Simulation summary

Q: What does DFT (PBEsol) give for La4Y2O9 (R3) (-1% biaxial strain in the (0001) plane)?
A: The cell length a is 6.554 Å, the lattice parameter c is 18.09 Å, the ρ is 6.494 g/cc, the average nearest-neighbour interatomic distance is 2.318 Å, the distance from yttrium to the closest atom in its first coordination shell is 2.201 Å and the longest Y–neighbour distance in the first coordination sphere is 2.267 Å.

Measurements on unstrained MoS2 (R3m) find a volume of 17.73 Å³/atom (diffraction).
Task: estimate the PBE+D3(BJ) result for 3R-MoS2 (R3m) (+2.4% uniaxial strain along [11-20]).
Answer: V/N 17.4 Å³ per atom

Q: What does DFT (PBEsol) give for MgCdZnO3 (P3m1) (biaxial ε_∥ = -0.5%, (0001) plane)?
A: The strain-induced change in total energy is 0.310 meV atom⁻¹ and the direction-averaged in-plane stress σ_ip (positive for tension) is -0.722 GPa.

Q: What does PBE+U give for CdNi3O4 (P1)?
A: The magnetization M is 0.00 μ_B/atom.

Q: What does PBE+D3(BJ) give for As2Se3 (C2/m) ([001] axis strained uniaxially by +1%)?
A: The longest As–neighbour distance in the first coordination sphere is 2.782 Å and the mean strain normal to the load axis is -0.224 %.

Q: What does DFT (PBE) give for ZrTiO4 (I-4m2) (+4.5% biaxial strain in the (001) plane, other dimensions held)?
A: The minimum optical phonon frequency ω_min at the Γ point (imaginary modes negative) is -311.8 cm-1 and the average electronic part of the relative permittivity is 5.727.

Q: What does r²SCAN+D3(BJ) give for ReSTe (R3m)?
A: The DOS within ~0.2 eV of E_F is 0.748 states/eV per atom and the mean carrier speed at the Fermi energy is 3.126 10⁵ m/s.

Q: What does HSE06@PBE give for SrSnZr2O6 (P4/mmm) (at p = 4 GPa)?
A: The calculated minimum direct band gap is 4.205 eV.

Q: What does MS2 give for Sr3HfTiO7 (I4mm)?
A: The electron effective mass is 0.70 m₀.

Task: estimate the PET-OMat-S (machine-learned potential) result for MgNiF4 (Cmmm).
Answer: bulk modulus B_0 100 GPa

Task: estimate the DFT (PBE) result for NbVN2 (Pmm2) (biaxial ε_∥ = +0.8%, (001) plane).
Answer: minimum optical phonon frequency ω_min at the Γ point (imaginary modes negative) 254.7 cm-1

Q: What does DFT (PBE) give for PtCu (C2/m) (R-3m order)?
A: The DOS within ~0.4 eV of E_F is 0.480 states/eV per atom.